r2SCAN+U run on Cs₈Cr₃TeO₁₆ in Pm, V_O⁰ finished: change of the net moment by a vacancy = 0.00 μB
r²SCAN run on TiB2 in P-3m1, (0001) surface finished: work function = 6.13 eV; vs experimental value: TiB2 (P6/mmm): work function 4.1 eV (298 K)
HSE06 run on BaSrTa₂O₄N₂ in Pmma finished: calculated band gap = 1.63 eV; vs experimental value: BaSrTa2O4N2 (alloy, Pm-3m): band gap 1.95 eV (diffuse reflectance)
PBEsol run on AgAl₂O₄ in P2₁/m finished: share of the equilibrium shape on its main form of face = 76 %, elongation of the equilibrium shape = 1.05
r²SCAN run on Ni₃Rh in Pm-3m finished: volume = 11.6 Å³ per atom
RPBE run on B2 RuAl in Pm-3m, (110) surface, slab: large finished: adsorption energy of C by RPBE = 1.50 eV, adsorption energy of O by RPBE = -0.31 eV, adsorption energy of C less that of O by RPBE = 1.81 eV
r²SCAN run on GdBi₃O₆ in P-4 (remark: the magnetic order is undecided) finished: magnetic moment = 0.00 μB per atom
r²SCAN run on Ga2AlN3 in P-4m2 finished: magnetic moment = 0.00 μB per atom
r2SCAN+rVV10 run on YbHgSn₂P₂ in P-3m1 finished: magnetic moment = 0.00 μB per atom
r²SCAN run on Ag₃NbS₄ in P-43m finished: density = 4.08 g/cm³, energy above competing phases = -20 meV/atom, cohesive energy = 3.92 eV/atom
HSE06 run on AlSiCN in P3m1 finished: calculated band gap = 1.99 eV
r²SCAN run on Sc₂CrZr₃N₆ in P2/m finished: density = 6.10 g/cm³, cohesive energy = 6.61 eV/atom, states at Fermi level = 0.214 per eV per atom
r2SCANh run on Ga₁₆Al₁₅Si₂As₃₁ in R3m finished: volume = 22.7 Å³ per atom
r2SCAN+U+rVV10 run on Y₂V₂Si₃O₁₂ in I-42d finished: density = 4.30 g/cm³, energy above competing phases = 25 meV/atom
r²SCAN run on Tl23Ga(P2O7)6 in P31m finished: volume = 16.7 Å³ per atom
r²SCAN run on Li₇GaNb₂O₁₀ in P-1 finished: formation energy = -2.52 eV per atom